Simulation summary

| Formula | Space group | Case | observed | Functional | Remark | Result |
|---|---|---|---|---|---|---|
| ZrTiAs | I4/mmm, #139 | - | - | DFT (r2SCAN) | - | shear modulus 77 GPa; Young's modulus 197 GPa |
| Bi2GeTe4 | R-3m, #166 | - | - | rev-vdW-DF2 | - | net moment 0.00 μB per atom |
| CaH4P2O8 | P-1 | - | volume = 10.05 Å³/atom (diffraction) | DFT (r2SCAN) | - | volume 10.0 Å³ per atom |
| HfRhZn | Cmcm, #63 | - | - | DFT (r2SCAN) | - | calculated band gap 0.00 eV |
| Mn5Ir | Cmmm | (131) surface | - | DFT (r2SCAN) | - | work function 4.65 eV |
| BiCuOS | P4/nmm, #129 | - | - | DFT (r2SCAN) | - | net moment 0.00 μB per atom |
| KBe4P3 | P4/mmm, #123 | - | - | LAK | - | density 2.22 g/cm³; energy above competing phases -38 meV/atom |
| Ruddlesden-Popper SrLa2Al2O7 | I4/mmm, #139 | - | bulk modulus = 137 GPa, shear modulus = 100 GPa | DFT (r2SCAN) | - | bulk modulus 176.6 GPa; shear modulus 97 GPa; Young's modulus 247 GPa |
| 6H-BaTcO3 | P63/mmc | - | - | PET-OMat corrected by r²SCAN, by classical dynamics | - | mean linear thermal expansion from 300 K to 1200 K in dynamics under a potential corrected by DFT 10.6 10⁻⁶/K |
| Ca2As3 | P2/c, #13 | - | - | DFT (r2SCAN) | - | bulk modulus 46 GPa |
| Ga2O3 | Cc | (010) surface | - | DFT (r2SCAN) | - | surface energy 0.48 J/m² |
| KAlTe2 | I4/mcm, #140 | - | - | hybrid DFT (HSE06) | - | calculated least direct gap 2.54 eV |
| ferroelectric KH2AsO4 | - | - | - | DFT (r2SCAN) | - | bulk modulus 27 GPa |
| BaSn3S4 | P21/m | (100) surface | - | r²SCAN+rVV10 | - | ionization potential 5.14 eV |
| KLiTiF6 | P312, #149 | - | - | G0W0 with the Bethe-Salpeter equation (from r²SCAN) | - | calculated optical gap by G0W0 and the Bethe-Salpeter equation 5.92 eV; energy of the lowest direct exciton by G0W0 and the Bethe-Salpeter equation 5.92 eV; calculated binding energy of the exciton that the optical gap counts 4.05 eV |
| KCrS2 | R-3m, #166 | - | - | r²SCAN+rVV10 | the magnetic order is undecided | net moment 0.75 μB per atom |
| Sm3Mg2Al | P4/mmm, #123 | - | - | DFT (r2SCAN) | - | volume 27.4 Å³ per atom |
| Bi2Fe4O9 | Pbam, #55 | - | density = 6530 kg/m³, or 6.53 g/cm³; Bi2Fe4O9 (Pbam): smallest direct gap = 2.8 eV (film, optical) | r²SCANh | - | calculated least direct gap 3.02 eV; density 6.44 g/cm³; energy above competing phases -5 meV/atom |
| Be(OH)2 | P212121 | - | formation enthalpy = -905.8 kJ/mol (β, single crystal, 298.15 K, HF solution calorimetry) | DFT (r2SCAN) | - | energy of formation -1.83 eV per atom |
| C2H9P2O6N | P-1, #2 | - | - | r²SCAN+rVV10 | - | shear modulus 11 GPa; Young's modulus 28 GPa |
| Ta3Nb2B6 (115) surface | Amm2, #38 | - | - | DFT (r2SCAN) | - | surface energy 3.18 J/m² |
| LiNi3AlO5 | C2/m, #12 | start: r²SCAN | - | DFT (r²SCAN) | - | band gap of the r2SCAN run from which G0W0 starts 2.20 eV |
| BiS | P-3m1 | - | - | r²SCAN+rVV10 | - | shear modulus 18 GPa; Young's modulus 47 GPa |
| YCo3Ni2 (30-31) surface | P6/mmm, #191 | - | - | DFT (r2SCAN) | - | work function 3.90 eV |